When SrCrGe2O7 (Cmcm) is calculated with PBE+U, the atomic volume is 14 Å³ per atom.
When Al₂YSi₂ (P3̄m1) is calculated with PBEsol, the atomic volume is 20 Å³ per atom. Measurements on it find a volume of 20.06 Å³/atom (diffraction).
When AgW₆ (Fmmm) (+0.8% biaxial strain in the (100) plane) is calculated with GFN1-xTB (tight binding), the atomic volume is 18 Å³ per atom.
We ran PET-OMat-S (machine-learned potential) on CePtIn (P-62m) (+0.5% biaxial strain in the (0001) plane) and found that its atomic volume is 23 Å³ per atom.
We ran MACE-MPA-0 (machine-learned potential) on WReO6 (P4/mmm) and found that its atomic volume is 14 Å³ per atom.
We ran WC on AlTa (P6̄m2) and found that its atomic volume is 17 Å³ per atom.
When GeHfO₃ (Amm2) (at 6 GPa) is calculated with PET-OMAD-S (machine-learned potential), the atomic volume is 13 Å³ per atom.
We ran PBE on gamma-CuI and found that its atomic volume is 28 Å³ per atom. Experimentally, it has a volume of 29.08 Å³/atom (diffraction).
We ran PBE on ZrFeP (Pnma) and found that its atomic volume is 14 Å³ per atom.
We ran MACE-MPA-0+D3(BJ) (machine-learned potential) on BiTiLa₂O₆ (R3) (at 4 GPa) (remark: doubtful: it relaxed to a cell whose proportions differ from the given one's by over 8%) and found that its atomic volume is 14 Å³ per atom.
We ran SevenNet-l3i5 (machine-learned potential) on Nb₂ZrPb₃O₉ (Pm) and found that its atomic volume is 14 Å³ per atom.
We ran PET-OMAD-S (machine-learned potential) on A15 Nb3Ga (Pm-3n) (-3% uniaxial strain along [001]) and found that its atomic volume is 17 Å³ per atom. Experimentally, unstrained Nb3Ga (Pm-3n) has a volume of 17.21 Å³/atom (diffraction).